DFT results

* Co7AuIn4 in P-6m2, at 8 GPa: SevenNet-l3i5 (machine-learned potential) cell volume per atom 14 A^3/atom
* Ba2ZrTiO6 in Fm-3m, +1.5% biaxial strain in the (001) plane: PBEsol cell volume per atom 14 A^3/atom
* PbB2SnO6 in R-3: MACE-MPA-0 (machine-learned potential) cell volume per atom 13 A^3/atom
* PdAu in R-3m: PET-OMAD-S (machine-learned potential) cell volume per atom 16 A^3/atom
* Sn2Si4CGe5 in Cm, at 4 GPa: GFN1-xTB (tight binding) (remark: doubtful: the cells may differ in a second way, such as a distortion that only some of them made, so their differences needn't come from the stated change) cell volume per atom 21 A^3/atom
* TiAg in Pm-3m: LDA cell volume per atom 16 A^3/atom; vs observed: TiAg (P4/mmm): volume = 17.17 Å³/atom (diffraction)
* Hg4ZnSe5 in R3m, +0.5% biaxial strain in the (0001) plane: BLYP cell volume per atom 30 A^3/atom
* MgCu2-type SrAl2 in Fd-3m: SevenNet-l3i5 (machine-learned potential) cell volume per atom 24 A^3/atom